Formula  Space group  System  Functional  Remark  Computed energy gap [eV]  lab value
Cd$_2$Hg$_2$S$_5$Zn (100) surface  No. 119  8.1 Å thick film  HSEsol  -  2.07  -
HfO$_6$S$_2$TiZr$_2$  No. 5  -  hybrid DFT (HSE06)  -  2.36  -
Al$_2$Co$_2$Ti (11-20) surface  No. 160  4.1 Å thick film  DFT-PBEsol  -  0.00  -
CdSe$_5$Sn$_4$ (100) surface  No. 139  8.4 Å thick film  hybrid DFT (HSE06)  -  1.37  -
Hf3Co6B3SiGe2  Fmm2  -  hybrid DFT (HSE06)  -  0.00  -
AgNiTi$_4$  No. 123  -  hybrid DFT (HSE06)  -  0.00  -
Br$_6$Na$_3$Sm  No. 148  -  MS-B86bl  -  0.28  -
AsCSc$_3$ (100) surface  No. 63  7.1 Å thick film  hybrid DFT (HSE06)  -  0.00  -
Ag$_2$Cu$_2$O$_6$Te (010) surface  No. 12  4.4 Å thick film  hybrid DFT (HSE06)  not the ground state  1.70  -
LaSi$_3$Ta  -  (11-20) thin film, approximately 9 Å thick, indexed in the ordered unit cell, with Ga on the outermost Si sites  HISS  -  0.00  -
MgO$_6$Sc$_2$Sn  -  (10-10) thin film, approximately 9 Å thick, indexed in the ordered unit cell, with In on the outermost Sc sites  HISS  -  2.70  -
Au4InSb3O8  R-3m  -  hybrid DFT (HSE06)  -  1.38  -
Cd$_2$S$_2$Se$_3$Zn$_3$ (100) surface  No. 44  4.0 Å thick film  DFT-PBEsol  -  2.07  -
Cl$_6$MgMn$_2$  No. 12  nanosheet, 1L nanosheet  rVV10  not the ground state  1.76  -
La$_2$Mn$_2$O$_3$Se$_2$ (100) surface  No. 139  8.1 Å thick film  hybrid DFT (HSE06)  not the ground state  0.00  bulk La2Mn2O3Se2 (I4/mmm): optical gap 1.38 eV (powder, absorption onset)
Au$_3$BiNa$_2$RbSb  No. 160  -  HSE12  -  0.82  -